Simulation summary

[optB86b-vdW] Bi2Po2Te (R-3m): volume per atom = 39.0 Å^3/atom
[r2SCAN+rVV10] KYAs2O7 (C2): volume per atom = 15.1 Å^3/atom
[DFT (r2SCAN)] YGeS (P4/nmm): volume per atom = 20.9 Å^3/atom
[rev-vdW-DF2] Na2ReNCl4 (P4mm): volume per atom = 22.6 Å^3/atom
[DFT (r2SCAN)] CdSiN2 (I-42d): volume per atom = 11.8 Å^3/atom
[DFT (r2SCAN)] Na5PbH (C2/m): volume per atom = 25.6 Å^3/atom
[DFT (r2SCAN)] LiAgBr2 (lithium silver bromide) (P4/mmm): volume per atom = 23.1 Å^3/atom
[DFT (r2SCAN)] CaGa2H2 (P-3m1): volume per atom = 14.2 Å^3/atom
[DFT (r2SCAN)] AlO(OH) (Pmn21): volume per atom = 7.0 Å^3/atom; vs expt.: volume = 7.05 Å³/atom (diffraction)
[r2SCAN+rVV10] CaCuI (P-3m1): volume per atom = 28.8 Å^3/atom
[DFT (r2SCAN)] AgNO3·H2O (C2): volume per atom = 12.1 Å^3/atom
[r2SCAN+rVV10] AcTe2F (Amm2): volume per atom = 28.2 Å^3/atom